DFT results

KCuZrTe3 in Cmcm by DFT-r2SCAN (remark: without spin-orbit coupling) -> calculated bandgap energy 0.00 eV
Mg3Pd4Bi in Im-3m by DFT-r2SCAN -> calculated bandgap energy 0.00 eV
SiAsS in P-1 by DFT-HSE06 -> calculated bandgap energy 1.94 eV
La3In5O12 in Ia-3d by r2SCAN0 -> calculated bandgap energy 4.84 eV
AgAl3As2Te2 in P-4m2 by evGW0 -> calculated bandgap energy 1.97 eV
Sc2Hg3In3 in Pmmm by DFT-r2SCAN -> calculated bandgap energy 0.00 eV
TaV2C in P-3m1 by DFT-r2SCAN -> calculated bandgap energy 0.00 eV
Ga2Ge2O7 in P2_1/c by DFT-HSE06 -> calculated bandgap energy 4.48 eV
Rb2PdCl3F in Amm2 by DFT-HSE06 -> calculated bandgap energy 3.21 eV
MgAg6Sn in P4/mmm by DFT-PBEsol -> calculated bandgap energy 0.00 eV
MnTiSe4 in P-3m1 by DFT-HSE06 -> calculated bandgap energy 0.00 eV
Cr4SnS8 in F-43m by DFT-HSE06 -> calculated bandgap energy 0.90 eV
ordered Sb2Te1.5Se1.5 in Pmc2_1 by HSE06+D3 -> calculated bandgap energy 0.93 eV [observed: Sb2Te1.5Se1.5 (alloy): optical gap 0.09 eV (optical properties)]
stannite CuZn2InS4 by DD-r2SCANH with spin-orbit coupling -> calculated bandgap energy 2.25 eV
CdSb2 in I4122 by DFT-HSE06 -> calculated bandgap energy 0.41 eV
Sr3In2N4 in Pnna by DFT-HSE06 -> calculated bandgap energy 1.75 eV
SrIn2O4 in P2_1/c by DFT-HSE06 -> calculated bandgap energy 2.72 eV [observed: SrIn2O4 (tunnel structure, Pnma): band gap 3.6 eV]
NaInSnSe4 in I-4 by DFT-HSE06 -> calculated bandgap energy 2.53 eV
tetragonal perovskite SrSnO3 by DFT-r2SCAN -> calculated bandgap energy 2.55 eV [observed: SrSnO3 (perovskite, Pnma): optical gap 4.06 eV]
Na4Hf5O12 in P-3m1 by DFT-HSE06 -> calculated bandgap energy 3.94 eV
LiCrBr4 in P2/c by r2SCAN+rVV10 -> calculated bandgap energy 1.98 eV
Tm3Os in Pnma by DFT-r2SCAN (remark: 4f levels left out) -> calculated bandgap energy 0.00 eV
Ba2NdAlO5 in P2_1 by DD-r2SCANH (remark: 4f levels left out) -> calculated bandgap energy 6.61 eV
CuHgSI in Pna2_1 by DFT-HSE06 -> calculated bandgap energy 1.79 eV
o-TbMnO3 by DFT-r2SCAN (remark: 4f levels left out) -> calculated bandgap energy 0.94 eV [observed: smallest direct gap 1.7 eV (single crystal, 295 K, ellipsometry)]
Cu2CdSiTe2Se2 in C2 by DD-r2SCANH with spin-orbit coupling -> calculated bandgap energy 1.25 eV
Sn3GeO5 in P21 by r2SCANh -> calculated bandgap energy 2.40 eV
Y6Ni2Pt in Immm by DFT-r2SCAN -> calculated bandgap energy 0.00 eV
Sr3SiO5 in P4/ncc by DFT-HSE06 -> calculated bandgap energy 5.56 eV
Sc2RuAg3 in P4/mmm by DFT-r2SCAN -> calculated bandgap energy 0.00 eV
corundum-type Mg4Ta2O9 in P-3c1 by DFT-r2SCAN -> calculated bandgap energy 4.85 eV
Li11ZrSb5 in Cm by DFT-r2SCAN -> calculated bandgap energy 0.55 eV